First-principles data

1. zinc monoxide, sheared by +4.5% between the [11̄00] and [112̄0] axes: mTASK calculated band-gap energy 2.09 eV [experiment: unstrained ZnO (wurtzite, P63mc): band gap 3.2 eV]
2. monoclinic CsHSe₃ (P2₁): HSE calculated band-gap energy 2.10 eV
3. cubic double perovskite Ba₂ScTaO₆: HSE calculated band-gap energy 4.69 eV [experiment: band gap 4.66 eV (powder, diffuse reflectance)]
4. O (Cmcm), at 1.5 GPa: HSE06+D3 calculated band-gap energy 2.14 eV
5. rhombohedral CsYTeSe (R3m), at the lattice parameters of CsAcTeSe: HSEsol calculated band-gap energy 2.58 eV
6. monoclinic ordered Ge₀.₅Sn₀.₅O₂ (P2/c): GLLB-SC calculated band-gap energy 3.76 eV
7. rhombohedral ordered Mg₀.₅Cd₀.₅S₀.₅Se₀.₅ (R3m), (0001) plane strained biaxially by -1.5%: r²SCAN calculated band-gap energy 1.83 eV
8. gupeiite (triiron silicide), -3.6% strain along [110], no Poisson relaxation: r²SCAN+rVV10 calculated band-gap energy 0.00 eV [experiment: unstrained Fe3Si (Fm-3m): band gap 0 eV (metallic, no gap)]
9. monoclinic In₃Al₃As₂N₃Sb (Cm): HSE calculated band-gap energy 0.00 eV
10. NiAs-type MgTe (P63/mmc): TASK calculated band-gap energy 2.79 eV [experiment: MgTe (phase not stated): band gap 3.5 eV (approximate)]
11. orthorhombic ordered HfTa₀.₅Nb₀.₅Ge (Immm), sheared by +4.5% between the [001] and [010] axes: HSEsol+SOC calculated band-gap energy 0.00 eV
12. monoclinic Ag₂Pb₂S₃ (C2/m), at the lattice parameters of Na₂Pb₂S₃: LC-ωPBE calculated band-gap energy 5.85 eV
13. cubic HfPdCuIn (F4̄3m), (110) plane strained biaxially by +3%: HSE calculated band-gap energy 0.00 eV
14. monoclinic ScGe₂GaSeS₄ (Cm), at the lattice parameters of ScGe₂SbSeS₄: evGW0@r²SCAN calculated band-gap energy 0.86 eV
15. cubic Ba₄Zr₃PbO₁₂ (Im3̄m), [111] axis strained uniaxially by +0.8%: r²SCANh calculated band-gap energy 3.72 eV
16. monoclinic ordered Cs₁.₅Rb₀.₅AuSb (Pm): HSE calculated band-gap energy 1.61 eV
17. Ge3Si2C3 (Fmm2): r²SCAN calculated band-gap energy 0.50 eV
18. orthorhombic Rb₂ZnSe₂ (Ibam): r²SCAN+D3(BJ) calculated band-gap energy 2.75 eV
19. trigonal RbCu₃Se₂ (P3̄m1): evGW@r²SCAN calculated band-gap energy 2.17 eV
20. Ge3TiO8 (Pmmm): r²SCAN+rVV10 calculated band-gap energy 1.83 eV
21. rhombohedral Ga₅Al₂P₃Sb₄ (R3m), at 6 gigapascals: HSE calculated band-gap energy 0.28 eV
22. tetragonal RhNi₂Ag₃ (P4/mmm): r²SCAN+rVV10 calculated band-gap energy 0.00 eV
23. SeOF2 (P21/m): sX-LDA calculated band-gap energy 5.47 eV
24. Al2NP (Pmn21), -2% biaxial strain in the (001) plane: r²SCAN calculated band-gap energy 0.59 eV